DFT results

r2SCAN shifted to the HSE06 gap run on K5BiO5 (C2/c, monoclinic) finished: 589 nm refractive index along an indicatrix axis inclined at 42° to a = 1.78, b-axis refractive index at 589 nm = 1.81, n at 589 nm along the indicatrix axis 24° from the crystallographic c axis = 1.84
DFT-r2SCAN run on TaV2Ge6 (C222, orthorhombic) finished: 11 component of the elastic stiffness tensor in Voigt notation = 282 GPa, 12 component of the elastic stiffness tensor in Voigt notation = 61.3 GPa, 13 component of the elastic stiffness tensor in Voigt notation = 77.7 GPa, 22 component of the elastic stiffness tensor in Voigt notation = 290 GPa, 23 component of the elastic stiffness tensor in Voigt notation = 75.5 GPa, 33 component of the elastic stiffness tensor in Voigt notation = 357 GPa
DFT-HSE06 run on Na2Co5Mo4O16Cl4 (P-1, triclinic) finished: theoretical energy band gap = 3.5 eV
r2SCAN+rVV10 run on Cs2MoSe4 (Pnma, orthorhombic) finished: E_hull = 0.0 meV atom⁻¹, cohesive energy E_c = 3.66 eV/atom, density = 4.49 g/cm^3
DFT-r2SCAN run on Sr2CePuN4 (P2/m, monoclinic) finished: formation enthalpy = -1.4 eV/atom
DFT-r2SCAN run on RbNb3O6(TeO3)2 (Pbcm, orthorhombic) finished: r2SCAN band gap before spin-orbit correction = 2.95 eV
DFT-r2SCAN run on Dy2Au2Sn (P4_2/mnm, tetragonal) finished: 5p orbital population per Sn atom (occupied states) = 3.0, centroid of the occupied Sn 5p PDOS (E_F = 0) = -2.73 eV
DFT-r2SCAN run on Nb3Zn2N (P4132) finished: average Bader volume of Nb = 14.8 Å^3, average Bader volume of Zn = 15.2 Å^3, average Bader volume of N = 10.1 Å^3
r2SCAN+rVV10 run on LiAgBr2 (P3m1) finished: electron band mass = 0.33 m0
DFT-r2SCAN run on Sr2Rh3CuSn4 (P-4m2, tetragonal) finished: resistivity × MFP, worst axis = 36.1 ×10⁻¹⁶ Ω m²
DFT-r2SCAN run on Y2Al3 (Immm, orthorhombic) finished: spectral position of the reflectivity minimum = 440 nm, reflectance R(λ_dip) = 48 %
DFT-r2SCAN run on Pb2In2Si2O9 (Pna2_1, orthorhombic) finished: valence-band separation E_v1 − E_v2 = 0.00 eV
DFT-r2SCAN run on GaPOS3 (P1, triclinic) finished: electron mass 25° off the [101] direction = 0.68 m0, electron effective mass at 18° from the b axis = 1.1 m0, electron mass 6° off the [1−1−1] direction = 1.9 m0
DFT-r2SCAN run on diiron boride (Fddd, orthorhombic) finished: spontaneous magnetization = 2.00 T, P(E_F) = -53 %; vs measured: Fe2B (I4/mcm): saturation magnetisation = 1.51 T (293 K)
DFT-r2SCAN run on La2CuSn (P2_1/m, monoclinic) finished: shear modulus = 24.0 GPa, Young's modulus E = 62.4 GPa, lateral contraction ratio ν = 0.30, density = 6.54 g/cm^3, bulk modulus = 52.2 GPa, universal anisotropy index A^U = 0.41
r2SCAN+rVV10 run on K2Sc2PuS6 (C2/m, monoclinic) finished: 3p orbital population per K atom (occupied states) = 6.0, occupied K 3p band center relative to the valence band maximum = -13.32 eV, 3d orbital population per Sc atom (occupied states) = 1.6, 6d orbital population per Pu atom (occupied states) = 2.5, 5f orbital population per Pu atom (occupied states) = 5.0, occupied Pu 5f band center relative to the valence band maximum = -1.33 eV
DFT-r2SCAN run on Ti2AgC (P63/mmc) finished: Ti 3d projected DOS at the Fermi level (states/eV per Ti atom) = 0.96, Ag 4d projected DOS at the Fermi level (states/eV per Ag atom) = 0.064, C 2p projected DOS at the Fermi level (states/eV per C atom) = 0.070
DFT-HSE06 run on NaMn3(HPO4)2(PO4) (C2/c, monoclinic) finished: theoretical minimum direct energy gap = 4.97 eV
r2SCAN+rVV10 run on C14H16CdI2N4O2 (C2/c) finished: 2p orbital population per C atom (occupied states) = 2.7, occupied C 2p band center relative to the valence band maximum = -4.81 eV, 2p orbital population per O atom (occupied states) = 4.6, occupied O 2p band center relative to the valence band maximum = -2.74 eV, 5p orbital population per I atom (occupied states) = 5.6, occupied I 5p band center relative to the valence band maximum = -0.42 eV
DFT-r2SCAN run on Rb3Cr(O2)4 (I-42m, tetragonal) finished: ⟨q_Bader⟩(Rb) = 0.89 e, ⟨q_Bader⟩(Cr) = 2.05 e, ⟨q_Bader⟩(O) = -0.59 e
DFT-r2SCAN run on Sc2O2Se (Fddd, orthorhombic) finished: E_hull = 45 meV atom⁻¹, cohesive energy E_c = 6.44 eV/atom, density = 4.60 g/cm^3
DFT-r2SCAN run on TiNbVIr (F-43m, cubic) finished: interband part of Im ε(ω) at a photon energy of 3 eV = 17, interband part of Im ε(ω) at a photon energy of 5 eV = 15
DFT-HSE06 run on chalcopyrite zinc silicon phosphide finished: theoretical energy band gap = 2.0 eV; vs measured: band gap = 2.07 eV (experimental pseudodirect gap quoted from Landolt-Börnstein)
DFT-r2SCAN run on YFeAl11 (C2/m) finished: 4d orbital population per Y atom (occupied states) = 2.3, centroid of the occupied Y 4d PDOS (E_F = 0) = -2.59 eV, 3d orbital population per Fe atom (occupied states) = 7.0, centroid of the occupied Fe 3d PDOS (E_F = 0) = -2.18 eV, 3p orbital population per Al atom (occupied states) = 2.1, centroid of the occupied Al 3p PDOS (E_F = 0) = -4.35 eV
DFT-r2SCAN run on Sr (R-3m) finished: Sr 4d projected DOS at the Fermi level (states/eV per Sr atom) = 0.79
r2SCAN+rVV10 run on C7H6ClN5 (P21/c) finished: formation enthalpy = 0.0 eV/atom
DFT-r2SCAN run on La2CoIr4As3 (P-4m2, tetragonal) finished: La 5d projected DOS at the Fermi level (states/eV per La atom) = 0.43, La 4f projected DOS at the Fermi level (states/eV per La atom) = 0.092, Co 3d projected DOS at the Fermi level (states/eV per Co atom) = 0.84, Ir 5d projected DOS at the Fermi level (states/eV per Ir atom) = 0.39, As 4s projected DOS at the Fermi level (states/eV per As atom) = 0.019, As 4p projected DOS at the Fermi level (states/eV per As atom) = 0.17
r2SCAN+U+rVV10 run on Zn2MnCl6 (C2/c) finished: E_hull = 19 meV atom⁻¹, density = 3.19 g/cm^3
DFT-r2SCAN run on filled β-Mn-type Mo3Pd2N finished: ω_p = 1.48 eV, Fermi velocity v_F (rms) = 2.18 ×10⁵ m/s, ρ_0λ product = 52.6 ×10⁻¹⁶ Ω m²
DFT-r2SCAN run on MgPdZn11 (C2/m, monoclinic) finished: Pd NQCC (absolute value) = 49.7 MHz, position of the highest-frequency peak in the palladium NQR spectrum = 14.6 MHz
r2SCAN+U run on MgMn6Nb4O18 (P3) finished: depth of the other spin channel's band edge below the valence band maximum = 0.11 eV, energy separation between the spin-up and spin-down conduction band minima = 1.23 eV
DFT-r2SCAN run on Sr3AlGe3 (C2/m, monoclinic) finished: theoretical energy band gap = 0.0 eV